Calculated properties

Calculations on Au substituting for Hg in HgS in P42/mnm (1 in 16) with r²SCAN yield an a-axis lattice constant of 7.215 angstrom, a c lattice constant of 4.166 angstrom, an average of the 4 shortest interatomic distances from the doping site of 2.477 angstrom and a ΔV/V (per-atom volumes) of -0.837 %.
With r²SCAN+D3(BJ), we obtain for Ti replacing Pt in sudovikovite (PtSe2) (site fraction 1/9) an a-axis lattice constant of 3.681 angstrom, a c lattice constant of 5.550 angstrom, an average of the 6 shortest interatomic distances from the doping site of 2.569 angstrom and a ΔV/V (per-atom volumes) of 3.413 %.
With r²SCAN, we obtain for As replacing Te (site 3 of 3) in Pb2SeTe in Pm, #6 (site fraction 1/6) an a-axis lattice constant of 6.356 angstrom, a length of lattice vector b of 6.294 angstrom and a c lattice constant of 10.02 angstrom.
Calculations on intermetallic Sc2TiPt9 in P4/mmm, #123 with r²SCAN yield an a-axis lattice constant of 3.960 angstrom and a c lattice constant of 11.86 angstrom.
Calculations on zirconium platinum germanide (Zr6PtGe2) in P31m, #157 with r²SCAN yield an a-axis lattice constant of 7.628 angstrom and a c lattice constant of 3.644 angstrom.
Calculations on Cd replacing Ag (site 2 of 2) in intermetallic CrAu12Ag3 in P4/mmm, #123 (site fraction 1/6) with PBEsol yield an a-axis lattice constant of 4.102 angstrom, a c lattice constant of 16.02 angstrom, an average of the 12 shortest interatomic distances from the doping site of 2.898 angstrom and a ΔV/V (per-atom volumes) of 0.421 %.
With r²SCAN, we obtain for Co replacing Pd (4-fold site) in palladium silicide (Pd2Si) in P31m, #157 (site fraction 1/18) an a-axis lattice constant of 6.401 angstrom, a c lattice constant of 3.527 angstrom, an average of the 4 shortest interatomic distances from the doping site of 2.282 angstrom and a ΔV/V (per-atom volumes) of -1.246 %.
Calculations on lead tin sulfide (Pb5SnS6) in P2/m, #10 with HSE06 yield an a-axis lattice constant of 7.279 angstrom, a length of lattice vector b of 4.200 angstrom, a c lattice constant of 10.29 angstrom, a volumetric mass density of 7.109 g/cm3, an average nearest-neighbor distance of 2.956 angstrom and a conventional unit cell angle β of 90.00 °.
Calculations on In2Te5(I) in Cc, #9 with r²SCAN+D3(BJ) yield an a-axis lattice constant of 4.344 angstrom, a length of lattice vector b of 16.65 angstrom, a c lattice constant of 13.65 angstrom and a conventional unit cell angle β of 91.32 °. When it is measured, a = 4.39, b = 16.39, c = 13.52 Å (on the paper's own axes).
Calculations on In4Se3S in P-6m2, #187 with r²SCAN+D3(BJ) yield an a-axis lattice constant of 3.983 angstrom and a c lattice constant of 33.59 angstrom.
Calculations on Sc4Ru3Si in P4/mmm with r²SCAN yield an a-axis lattice constant of 3.261 angstrom and a c lattice constant of 12.49 angstrom.
Calculations on yttrium bismuth oxide (Y2BiO2) in I4/mmm, #139 with r²SCAN yield an a-axis lattice constant of 3.868 angstrom and a c lattice constant of 13.49 angstrom. When Y2BiO2 (I4/mmm) is measured, a = 3.872, c = 13.233 Å (ThCr2Si2 type, polycrystal, nominal O content x = 1.2, reductive, powder XRD Rietveld).